MgZnO2 (P3m1) by BLYP (remark: without LO-TO splitting) -> ω_max(Γ) 509 cm⁻¹
fluorite-type Sn₂Pt (Fm3̄m), at the lattice parameters of PtIn₂ by PET-OMat-S (machine-learned potential) (remark: without LO-TO splitting) -> ω_max(Γ) 141 cm⁻¹
BaAu2PAs (I4mm) by SevenNet-0 (machine-learned potential) (remark: without LO-TO splitting) -> ω_max(Γ) 259 cm⁻¹
SnCSi (P3m1) by PET-OMAD-S (machine-learned potential) (remark: without LO-TO splitting) -> ω_max(Γ) 823 cm⁻¹
AlGa₂PAs₂ (P3m1), -1% (0001) biaxial strain by PBE (remark: without LO-TO splitting) -> ω_max(Γ) 417 cm⁻¹
BiPt₂ (P4/nmm) by SevenNet-l3i5 (machine-learned potential) (remark: doubtful: it relaxed to a cell whose proportions differ from the given one's by over 8%; without LO-TO splitting) -> ω_max(Γ) 124 cm⁻¹
SnSi₂Ge₃ (P3m1) by GFN1-xTB (tight binding) (remark: without LO-TO splitting) -> ω_max(Γ) 350 cm⁻¹
SnMg₂SiO₆ (R3) by rigid-ion Morse (force field) (remark: without LO-TO splitting) -> ω_max(Γ) 830 cm⁻¹
Cu₂NI (I4̄m2) by PBE (remark: without LO-TO splitting) -> ω_max(Γ) 680 cm⁻¹
ordered Ge₀.₇₅Si₀.₂₅ (P3m1) by PBEsol (remark: without LO-TO splitting) -> ω_max(Γ) 389 cm⁻¹
Ni₂CoFe (Pmm2) by MEAM (force field) (remark: without LO-TO splitting) -> ω_max(Γ) 305 cm⁻¹
InGaPAs (R3m), +0.5% biaxial strain in the (0001) plane by PBE (remark: without LO-TO splitting) -> ω_max(Γ) 323 cm⁻¹
SnNi₆GeSi (P6̄) by MACE-MPA-0 (machine-learned potential) (remark: without LO-TO splitting) -> ω_max(Γ) 366 cm⁻¹
H2NiO2 (P-3m1) by rev-vdW-DF2 (remark: without LO-TO splitting) -> ω_max(Γ) 3596 cm⁻¹ [experiment: highest zone-centre phonon 3634 cm⁻¹ (powder, FTIR spectroscopy)]
α-CaF₂, +0.5% [001] uniaxial strain by PBE+D3(BJ) (remark: without LO-TO splitting) -> ω_max(Γ) 320 cm⁻¹ [experiment: unstrained CaF2 (fluorite, Fm-3m): highest zone-centre phonon 320 cm⁻¹ (Raman spectroscopy)]
NiPtV₂Si₂ (R3m) by PET-OMat-S (machine-learned potential) (remark: without LO-TO splitting) -> ω_max(Γ) 333 cm⁻¹